Simulation summary

Task: estimate the PBE+D3(BJ) result for Pt3SSe5 in R3 (-1.5% biaxial strain in the (0001) plane).
Answer: relative change in the (0001) interplanar spacing 2.344 %

Task: estimate the HSE06 hybrid DFT result for NiAs-type NiSe (at p = 3 GPa).
Answer: calculated bandgap energy 0.00 eV

Q: What does HSE06@PBE give for palmierite-type Nb2Ba3O8 (under uniaxial strain of +4.5% in the [1-100] direction)?
A: The calculated bandgap energy is 6.05 eV.

Task: estimate the DFT (PBE) result for CaSr in P4/mmm.
Answer: average DOS within approximately ±0.2 eV of the Fermi level 1.237 states/eV per atom and average Fermi velocity 2.796 10⁵ m/s

Q: What does DFT (PBEsol) give for AlInCu2O4 in P2/m?
A: The electron effective mass m* is 0.57 m₀.

Q: What does PET-OMat-S (machine-learned potential) give for Al2CoMn in P4/mmm?
A: The formation enthalpy is -0.41 eV atom⁻¹.

Q: What does r2SCAN meta-GGA give for PtGe in F-43m (remark: doubtful: it includes the strain energy of another functional's geometry)?
A: The formation enthalpy is -0.21 eV atom⁻¹.
Experiment gives PtGe (Pnma) a formation enthalpy of -90.79 kJ/mol (direct synthesis calorimetry).

Task: estimate the r2SCAN meta-GGA result for AlCuNiRu in P4mm (under uniaxial strain of +2% in the [001] direction).
Answer: average DOS within approximately ±0.2 eV of the Fermi level 0.930 states/eV per atom and average Fermi velocity 2.748 10⁵ m/s

Q: What does r2SCAN meta-GGA give for Si7C in C2/m (+0.75% biaxial strain parallel to (001))?
A: The longest C bond length in the first coordination shell is 2.129 Å and the relative change in the (001) interplanar spacing is -0.331 %.

Task: estimate the PET-OMAD-S (machine-learned potential) result for WMoMgBaO8 in I-4.
Answer: lowest zone-center optical phonon frequency (negative if imaginary) -129.6 cm⁻¹

Task: estimate the SevenNet-l3i5 (machine-learned potential) result for ZnCaO2 in R3m.
Answer: bulk modulus B0 89 GPa

Task: estimate the PET-MAD-S 1.6 (machine-learned potential) result for GaZn2K in F-43m (remark: without LO-TO splitting).
Answer: highest phonon wavenumber at q = 0 (without LO–TO splitting) 206 cm⁻¹